Q: What does PET-OMat-S (machine-learned potential) give for Ru7RhNi2 (P3m1)?
A: The volume per atom is 13 Å^3/atom.

Task: estimate the PET-OMAD-S (machine-learned potential) result for Al₂Ga₂BP₅ (R3m) (R3m order with 14% unlike pairs).
Answer: volume per atom 18 Å^3/atom

Q: What does DFT-LDA give for Sr₂MgS₃ (P3̄m1)?
A: The volume per atom is 23 Å^3/atom.

Q: What does r2SCAN meta-GGA give for PbNb₆S₁₆ (Amm2)?
A: The volume per atom is 23 Å^3/atom.

Q: What does rev-vdW-DF2 give for NbMo₂Se₄Te₂ (P6̄m2) (+1.6% uniaxial strain along [11-20])?
A: The volume per atom is 23 Å^3/atom.

Task: estimate the MS-PBEl result for HfWSi₂C₄ (P3m1) (P3m1 order with 20% unlike pairs).
Answer: volume per atom 12 Å^3/atom

Task: estimate the r2SCAN+rVV10 result for Ni₈As₂P (C2/m) (+1.6% biaxial strain in the (001) plane).
Answer: volume per atom 11 Å^3/atom

Q: What does r2SCAN meta-GGA give for W2ZnC (R-3m)?
A: The volume per atom is 13 Å^3/atom.

Task: estimate the HSE06+D3 result for Mo₃S₄Se₂ (Cm) (-1.5% biaxial strain in the (001) plane).
Answer: volume per atom 18 Å^3/atom

Q: What does DFT (PBEsol) give for epsilon-Ag3Sn (Pmmn) (+1% biaxial strain in the (100) plane)?
A: The volume per atom is 18 Å^3/atom.
Experimentally, unstrained Ag3Sn (Pmmn) has a volume of 18.49 Å³/atom (diffraction).

Task: estimate the r2SCAN+rVV10 result for SnSi₉C₂ (P3m1).
Answer: volume per atom 19 Å^3/atom

Task: estimate the SevenNet-0 (machine-learned potential) result for Ti₃Rh₂NiGa₂Al (Amm2).
Answer: volume per atom 15 Å^3/atom

Q: What does HSE06 hybrid DFT give for MgScS₂ (R3̄m)?
A: The volume per atom is 18 Å^3/atom.

Task: estimate the PET-OMat-S (machine-learned potential) result for NiBiNO (P4/nmm) (at 12 GPa).
Answer: volume per atom 12 Å^3/atom

Task: estimate the MACE-MPA-0 (machine-learned potential) result for MgNiGaO₄ (Imma) (+1% biaxial strain in the (100) plane).
Answer: volume per atom 10 Å^3/atom

Q: What does DFT-LDA give for elemental nitrogen (N) (P2₁) (at 4 GPa)?
A: The volume per atom is 13 Å^3/atom.